Formula  Space group  Case  Functional  Result  observed
C2F4  #14  pressure: 1 GPa  HSE06+D3  lattice parameter a 4.397 angstrom; unit-cell edge length b 5.969 angstrom; lattice parameter c 6.170 angstrom; density 2.337 g/cm³; average nearest-neighbor distance 1.316 angstrom; smallest first-neighbour distance of fluorine 1.317 angstrom  -
MgBeZn2Te4  #156  -  r²SCAN  lattice parameter a 4.284 angstrom; lattice parameter c 14.27 angstrom; density 4.939 g/cm³; average nearest-neighbor distance 2.597 angstrom  -
wurtzite BP  P63mc  -  r²SCAN  lattice parameter a 3.188 angstrom; lattice parameter c 5.290 angstrom; density 2.981 g/cm³; average nearest-neighbor distance 1.957 angstrom; smallest first-neighbour distance of boron 1.957 angstrom; d_max from B to its first coordination shell 1.979 angstrom  BP (sphalerite, F-43m): density 2.9 g/cm³ (low-temperature form)
2H-TaSe2  #194  ε_[1-100] = -0.8%, uniaxial  r²SCAN+D3(BJ)  lattice parameter a 3.429 angstrom; lattice parameter c 12.98 angstrom; density 8.467 g/cm³; average nearest-neighbor distance 2.584 angstrom; smallest first-neighbour distance of selenium 2.584 angstrom; d_max from Se to its first coordination shell 2.592 angstrom  unstrained TaSe2 (2H, P63/mmc): a = 3.437 Å, density 8.66 g/cm³
KSrI3  Cmcm  -  r²SCAN  lattice parameter a 4.744 angstrom; unit-cell edge length b 15.52 angstrom; lattice parameter c 12.02 angstrom; density 3.809 g/cm³; average nearest-neighbor distance 3.330 angstrom; average distance between Sr and its 6 nearest neighbours 3.288 angstrom  -
CsCl-type FeSi  -  -  r²SCAN  lattice parameter a 2.729 angstrom; density 6.855 g/cm³; average nearest-neighbor distance 2.364 angstrom  FeSi (P213): density 6.1 g/cm³ (300 K); FeSi (Pm-3m): a = 2.77 Å (film, X-ray diffraction)
Sr3Al2As4  #15  pressure: 0.5 GPa  r²SCAN  lattice parameter a 13.51 angstrom; unit-cell edge length b 10.45 angstrom; lattice parameter c 6.822 angstrom; density 4.255 g/cm³; average nearest-neighbor distance 2.672 angstrom; smallest first-neighbour distance of strontium 3.064 angstrom  Sr3Al2As4 (monoclinic, C2/c) at ambient pressure: density 4.259 g/cm³ (200 K, from X-ray cell)
RbScC2O6  #148  -  r²SCAN  lattice parameter a 5.099 angstrom; lattice parameter c 18.08 angstrom; density 3.065 g/cm³; average nearest-neighbor distance 1.528 angstrom; average nearest-neighbor distance for oxygen atoms 1.282 angstrom  -